Simulation summary

* MgZn3Se4 in P-43m, neutral Mg vacancy, 32-atom cell: r2SCAN meta-GGA (remark: doubtful: the moment doesn't fit the electron count, so bands are partly filled on this k-mesh) cell spin magnetic moment 0.889 μ_B, max. atomic spin moment m_s 0.112 μ_B
* trigonal NiCu3Al6 intermetallic in P3m1, (11-20) slab, 8.2 Å slab: DFT (PBEsol) DOS within ~0.2 eV of E_F 0.288 states/eV per atom
* hexagonal Hf2Cr3Si (hafnium chromium silicide) in P63/mmc, substitutional Ge on the Si site, 25% Ge substitution: MS0 DOS within ~0.4 eV of E_F 0.855 states/eV per atom
* monoclinic Ir8Rh2Co intermetallic in C2/m: PBEsol+DMFT max. long-lived d moment (PM state) 0.484 μ_B, maximum short-time (τ = 0) d-shell moment 1.585 μ_B, quasiparticle mass enhancement 1.165
* rhombohedral Ti3WRu4 intermetallic in R-3m, neutral Ru vacancy defect (next to 7 Ti and 1 W), 32 atoms/cell: optPBE-vdW DOS within ~0.4 eV of E_F 0.922 states/eV per atom
* RhPt3 in P4/mmm, Cu substituting for Pt (site 1 of 2), under +2.4% of biaxial strain in the (001) plane, 1 in 24: HSE06 hybrid DFT (remark: doubtful: it includes the strain energy of another functional's geometry) energy of substitution -0.46 eV
* hexagonal pentatitanium trisilicide, substitutional Rh on the Ti site (8-fold site), substitution level 1/20: r2SCAN+SOC energy of substitution 0.08 eV
* tetragonal La2Sb (lanthanum antimonide) in P4/nmm: mBEEF calculated E_gap 0.00 eV [measured: La2Sb (I4/mmm): band gap 0 eV (a metal, no gap)]
* orthorhombic Co2Pt2Cu intermetallic in Imm2: GAM (remark: doubtful: it includes the strain energy of another functional's geometry) formation energy from the elements 0.03 eV atom⁻¹
* ZrTa5Ru6 in P2/m, (001) surface, 6.8 Å film: r2SCAN meta-GGA electron work function 4.70 eV
* trigonal TaTi2Sn2Se10 (tantalum titanium tin selenide) in P3m1: optB88-vdW DOS within ~0.4 eV of E_F 0.335 states/eV per atom
* monoclinic Pt2Ni3Si2 (platinum nickel silicide) in C2/m: AM05 DOS within ~0.4 eV of E_F 0.542 states/eV per atom